First-principles data

## KMn2Cl7 [Cmmm]
DFT-r2SCAN results
remark: not the ground state
average volume per atom: 26.8 A^3/atom

## CoNi2Zn [P4/mmm]
DFT-r2SCAN results
electronic DOS in a window of about ±0.2 eV centered on the Fermi energy: 0.658 states/eV per atom
Fermi velocity averaged over the Fermi surface: 3.742 10⁵ m/s
spin polarisation in the vicinity of the Fermi level: -56.90 %
maximum local spin moment: 2.020 μ_B

## Ag4Bi [C2/m]
DFT-r2SCAN results
average volume per atom: 19.9 A^3/atom

## NaCdPS4 [I-4]
WC results
reciprocal of the direction-averaged inverse hole effective mass: 1.635 m0

## Li [I4/mmm]
DFT-HSE06 results
average volume per atom: 20.7 A^3/atom
measured: Li (Im-3m): volume = 21.05 Å³/atom (20 K, diffraction)

## Ru2PtMn [Pmmm]
MACE-MPA-0 (machine-learned potential) results
Voigt–Reuss–Hill shear modulus: 125.2 GPa
E_VRH: 321.4 GPa
frequency of the highest optical mode at Γ in the computed cell: 199.3 cm⁻¹
isotropic Poisson ratio (VRH): 0.284
polycrystalline longitudinal elastic wave velocity vl: 5.568 km s⁻¹
transverse acoustic velocity vT in polycrystalline form: 3.060 km s⁻¹

## C46H54Si2 [P-1], under 2 GPa pressure
vdW-DF-C09 results
electron effective mass: 2.42 m0

## PbSi6C3 [R3m]
rev-vdW-DF2 results
ΔHf: 0.20 eV atom⁻¹